FrAg3S2 (space group P-3m1) | GGA-PBEsol (remark: doubtful) | electron band mass 0.44 m₀
CuScAlSe2Te2 (space group C2) | PET-MAD-S 1.6 (machine-learned potential) (remark: without LO-TO splitting) | ω_max(Γ) 349 cm-1
hexagonal gadolinium oxide | r²SCAN (remark: doubtful: it includes the strain energy of another functional's geometry) | structural energy difference relative to the C2/m form 10.38 meV per atom
TiNiPt2AlGa (space group Pmm2), Pmm2 order with 0% unlike pairs | MACE-MPA-0 (machine-learned potential) | atomic volume 14.4 A^3/atom
K2SiH6 (potassium hexahydridosilicate) (space group Fm-3m) | HSE | atomic volume 13.2 A^3/atom
TiGeO4 (space group I-4), on the lattice of SiGeO4 | SCAN0 | calculated lowest direct bandgap 7.491 eV
Y3Au2Al7 (space group R-3m) | vdW-DF2 | DOS near EF (about ±0.4 eV) 0.391 states/eV per atom
Mg2Hg3Zn2S7 (space group R3m) | SevenNet-0 (machine-learned potential) | C44 14.94 GPa | ν_VRH 0.353 | vL (polycrystal) 3.914 km/s | aggregate shear-wave velocity VS 1.864 km/s | θD from elastic constants 216.7 K
Y7Ir2Te2 (space group Imm2), +0.5% biaxial strain in the (010) plane | PET-OMAD-S (machine-learned potential) | atomic volume 26.1 A^3/atom
Fe3Pd4Si (space group I4/mmm) | GGA-PBEsol (remark: not the ground state) | formation energy from the elements -0.14 eV per atom
Ga6Al2Se5S3 (space group P3m1), +1.5% biaxial strain in the (0001) plane | HSE06+D3 | calculated lowest direct bandgap 2.057 eV | hole effective mass (harmonic mean over directions) 0.689 m₀ | elastic strain energy 3.848 meV per atom | mean in-plane normal stress in the tension-positive convention 1.888 GPa
La3NiO (space group Pm-3m) | MACE-MPA-0 (machine-learned potential) (remark: without LO-TO splitting) | ω_max(Γ) 236 cm-1
Pt3Ni5 (space group I-4m2), on the lattice of Pt3Pd5 | GGA-PBEsol | net magnetic moment μ 0.64 Bohr magnetons per atom
EuGaPb (space group P63/mmc) | GGA-PBEsol | near-EF spin polarization 91.72 % | largest local spin magnetic moment μ_spin 6.622 μ_B
WCo2Pt (space group P4/mmm) | DFT-LDA | average vF 2.185 10⁵ m/s
In2Al4P3Sb3 (space group P3m1) | r²SCAN | formation energy from the elements -0.35 eV per atom
LuGeSi (space group Cmcm), on the lattice of YGeSi | HISS | DOS near EF (about ±0.2 eV) 0.312 states/eV per atom
Au2CuSn4 (space group R-3m) | r²SCAN | atomic volume 22.7 A^3/atom
Mo4Mn5CrCo2 (space group C2/m) | r²SCAN | ⟨d⟩ from the Co site to its 6 NNs 2.378 Å
ZnTe (zinc telluride) (space group F-43m) | MACE-MPA-0 (machine-learned potential) | atomic volume 29.9 A^3/atom; vs observed: volume 28.22 Å³/atom (diffraction)
CaY2ZrO6 (space group R3) | GAM | atomic volume 14.5 A^3/atom
Mo3WS12 (space group Cm) | DFT-LDA | hole effective mass (harmonic mean over directions) 0.740 m₀
Sn4ZnTe5 (space group I4) | PET-OMAD-S (machine-learned potential) | formation energy from the elements -0.26 eV per atom
Ta2VWC3 (space group Cm) | r²SCAN | crystallographic density Dx 12.93 g/cc | average nearest-neighbour interatomic distance 2.091 Å | cell length a 10.28 Å | b-axis length 3.083 Å | lattice parameter c 5.266 Å | β angle of the conventional unit cell 103.3 degrees
SnTe3 (space group P4/mmm) | MACE-MPA-0 (machine-learned potential) | formation energy from the elements -0.14 eV per atom
ScAl3N4 (space group P-43m) | PET-MAD-S 1.6 (machine-learned potential) | VRH shear modulus G 92.98 GPa | VRH Young's modulus 238.2 GPa | C11 255.0 GPa | C12 144.7 GPa | C44 131.9 GPa | ν_VRH 0.281
BaTiS4 (space group C2/c), +2% biaxial strain in the (100) plane | HSE | calculated E_gap 2.22 eV
zircon-type scandium phosphate, +0.8% uniaxial strain along [100] | MACE-MPA-0 (machine-learned potential) | elastic strain energy 0.404 meV per atom | uniaxial stress (tension positive) 1.458 GPa
InGaAl4Sb4P2 (space group Cm) | r²SCAN | electron band mass 0.12 m₀
InGeP (space group R3m) | r²SCAN | calculated E_gap 0.00 eV
ZnGeF6 (zinc hexafluorogermanate) (space group P-31c) | SCAN (remark: doubtful: it includes the strain energy of another functional's geometry) | formation energy from the elements -2.62 eV per atom
TaP (tantalum phosphide) (space group Fm-3m) | HSE | DOS near EF (about ±0.2 eV) 0.605 states/eV per atom | average vF 7.733 10⁵ m/s